{"compound": "Zn4Se3Te", "space_group": "Pmm2", "system": "neutral Se vacancy (site 1 of 2), 32-atom cell", "method": "evGW0@PBEsol", "theoretical widest gap near the Fermi level [eV]": 2.462, "theoretical gap between filled and empty levels [eV]": 2.462}
{"compound": "SrHfO3", "space_group": "Pnma", "lab value": "SrHfO3 (Pnma): band gap 6.1 eV (film, spectroscopic ellipsometry)", "method": "HSE", "theoretical widest gap near the Fermi level [eV]": 5.852, "theoretical gap between filled and empty levels [eV]": 5.852}
{"compound": "3R-CuGaO2", "system": "substitutional vanadium impurity at the Ga site, V doping level: 25%", "lab value": "undoped CuGaO2 (R-3m): band gap 2.55 eV (powder, optical absorption)", "method": "DD-RSH-CAM", "theoretical widest gap near the Fermi level [eV]": 3.415, "theoretical gap between filled and empty levels [eV]": 3.415, "net spin moment of the cell [μB]": 2, "largest spin moment on one atom [μB]": 1.895}
{"compound": "rhombohedral IrAlF6", "space_group": "R-3", "system": "neutral Al vacancy (VAl), 32-atom supercell", "method": "HSE", "theoretical widest gap near the Fermi level [eV]": 1.988, "theoretical gap between filled and empty levels [eV]": 1.988, "net spin moment of the cell [μB]": 3, "largest spin moment on one atom [μB]": 0.538}